DFT results

## Br<sub>2</sub>Cl<sub>4</sub>K<sub>2</sub>Mn [I4/mmm], (001) in-plane biaxial strain of +1.2%
HSE06 hybrid DFT results
computed bandgap energy: 1.33 eV

## ordered GeS<sub>0.5</sub>Se<sub>0.25</sub>Te<sub>0.25</sub> [C2/m]
GGA-PBEsol results
computed bandgap energy: 0.00 eV

## AuHgPd<sub>2</sub>Sc<sub>2</sub> [Amm2]
HSE12s results
computed bandgap energy: 0.00 eV

## PdO2 [P-3m1], on the lattice of NiO2
DD-r2SCANH results
computed bandgap energy: 2.13 eV

## CdIn<sub>2</sub>S<sub>4</sub> [P-42m]
HSE06 hybrid DFT results
computed bandgap energy: 2.46 eV
measured: CdIn2S4 (Fd-3m): band gap 2.2 eV (single crystal, 0 K, electrical measurements)

## AsBGaN [Amm2]
sX-LDA results
computed bandgap energy: 2.00 eV

## Al<sub>2</sub>CS [I-42d]
r2SCAN meta-GGA results
computed bandgap energy: 2.07 eV

## As<sub>2</sub>In<sub>4</sub>NSb [I-42m], at 0.5 GPa
TASK results
computed bandgap energy: 0.00 eV